Computed values

compound, space group, system, functional, remark, result, experimental value
KMnAs, "P4/nmm, tetragonal", at 4.5 GPa, LDA, -, density of states within about 0.2 eV of the Fermi level 0.537 states/eV per atom; spin polarisation near the Fermi level 21.42 %; largest spin moment on one atom 1.478 μB, -
Rb2PdPtO4, "Amm2, orthorhombic", -2.4% biaxial strain in the (100) plane, LDA, -, "density of states within about 0.2 eV of the Fermi level 0.684 states/eV per atom; energy relative to the unstrained cell 5.880 meV/atom; mean in-plane stress, positive in tension -2.030 GPa", -
AlB2 (aluminum diboride), "P6/mmm, hexagonal", +1% uniaxial strain along [1-100], LDA, -, "density of states within about 0.2 eV of the Fermi level 0.122 states/eV per atom; energy relative to the unstrained cell 1.470 meV/atom; uniaxial stress, positive in tension 5.731 GPa", -
CeIrAl4Sn2, "P4/mmm, tetragonal", -, HSE06, "doubtful: the average over energy may be far from the value at the Fermi level itself, and can even change the other way", density of states within about 0.2 eV of the Fermi level 0.316 states/eV per atom, -
Ni2B, I4/mcm, +1% uniaxial strain along [001], PBEsol, -, "density of states within about 0.2 eV of the Fermi level 0.601 states/eV per atom; energy relative to the unstrained cell 0.758 meV/atom; uniaxial stress, positive in tension 2.891 GPa", -
CeZnIn, P63/mmc, +0.75% biaxial strain in the (11-20) plane, HSEsol, "doubtful: the cells may be in different spin or electronic states, so their differences needn't come from the stated change", density of states within about 0.2 eV of the Fermi level 0.443 states/eV per atom; spin polarisation near the Fermi level 2.17 %; largest spin moment on one atom 1.181 μB, -
CaLaGaPb, "Amm2, orthorhombic", -, LDA, -, density of states within about 0.2 eV of the Fermi level 0.601 states/eV per atom; mean Fermi velocity 3.018 10⁵ m/s, -
orthorhombic nickel germanide, "Pnma, orthorhombic", -0.5% uniaxial strain along [001], r²SCAN, -, "density of states within about 0.2 eV of the Fermi level 0.264 states/eV per atom; energy relative to the unstrained cell 0.139 meV/atom; uniaxial stress, positive in tension -0.670 GPa", -
In4As3, R-3m, at 4 GPa, PBEsol, -, density of states within about 0.2 eV of the Fermi level 0.444 states/eV per atom, -
TaP, Cmcm, +1% biaxial strain in the (001) plane, r²SCAN, -, "density of states within about 0.2 eV of the Fermi level 0.384 states/eV per atom; mean Fermi velocity 5.485 10⁵ m/s; energy relative to the unstrained cell 1.372 meV/atom; mean in-plane stress, positive in tension 1.454 GPa", -
B1 neptunium monosulfide, -, +0.8% biaxial strain in the (001) plane, PBEsol, -, "density of states within about 0.2 eV of the Fermi level 3.017 states/eV per atom; mean Fermi velocity 1.141 10⁵ m/s; spin polarisation near the Fermi level 78.69 %; largest spin moment on one atom 3.589 μB; mean in-plane stress, positive in tension 2.434 GPa", "unstrained NpS (NaCl type, Fm-3m): ordered moment 0.9 μB (for Np)"
MoAg4, "I4/m, tetragonal", -, LDA (VWN), -, density of states within about 0.2 eV of the Fermi level 0.675 states/eV per atom; spin polarisation near the Fermi level 55.34 %; largest spin moment on one atom 1.696 μB, -
Li2BaCd2Ge2, "R-3m, rhombohedral", "+2% uniaxial strain along [1-100], other dimensions held", AM05, -, density of states within about 0.2 eV of the Fermi level 0.248 states/eV per atom, -
RhPdNi2Si2, "P4mm, tetragonal", -, SCAN, -, density of states within about 0.2 eV of the Fermi level 0.325 states/eV per atom, -
Au3AgIn3Sb2, "I-4m2, tetragonal", -2% biaxial strain in the (110) plane, HSE06, -, "density of states within about 0.2 eV of the Fermi level 0.234 states/eV per atom; mean in-plane stress, positive in tension -1.453 GPa", -
Sn2ZrSeTe5, "P3m1, trigonal", -, rev-vdW-DF2, -, density of states within about 0.2 eV of the Fermi level 0.426 states/eV per atom, -
LaZr2Pd2, "I4/mmm, tetragonal", -, vdW-DF, -, density of states within about 0.2 eV of the Fermi level 0.837 states/eV per atom, -
TaMnGaC, "P-6m2, hexagonal", -, PBEsol, -, density of states within about 0.2 eV of the Fermi level 0.631 states/eV per atom; spin polarisation near the Fermi level -14.80 %; largest spin moment on one atom 0.710 μB, -
ZnZr4In5, "P4/mmm, tetragonal", -, LDA, -, density of states within about 0.2 eV of the Fermi level 0.628 states/eV per atom, -
Mg3Sc2Co2, "C2/m, monoclinic", -1.6% uniaxial strain along [001], OFR2, -, density of states within about 0.2 eV of the Fermi level 0.634 states/eV per atom, -
NiAs-type IrSn, -, +0.75% biaxial strain in the (11-20) plane, HSE06, -, "density of states within about 0.2 eV of the Fermi level 0.285 states/eV per atom; mean Fermi velocity 10.29 10⁵ m/s; energy relative to the unstrained cell 1.261 meV/atom; mean in-plane stress, positive in tension 1.487 GPa", -
IrCuAl2, "Cmme, orthorhombic", -2.4% uniaxial strain along [010], r²SCAN, -, "density of states within about 0.2 eV of the Fermi level 0.080 states/eV per atom; energy relative to the unstrained cell 7.615 meV/atom; uniaxial stress, positive in tension -7.682 GPa", -
UAsTe, "P4/nmm, tetragonal", +4.5% biaxial strain in the (001) plane, LDA, -, density of states within about 0.2 eV of the Fermi level 3.011 states/eV per atom; spin polarisation near the Fermi level 87.41 %; largest spin moment on one atom 1.969 μB, "unstrained UAsTe (I4/mmm): ordered moment 1.59 μB (for U, at liquid helium temperature, by neutron diffraction)"
CrFeCo4Al2, "R-3m, rhombohedral", -, r²SCAN, -, density of states within about 0.2 eV of the Fermi level 0.482 states/eV per atom; spin polarisation near the Fermi level 52.89 %; shear modulus (Hill average) 116.2 GPa; Young's modulus (Hill average) 293.6 GPa; elastic constant C11 394.3 GPa; elastic constant C12 131.0 GPa, -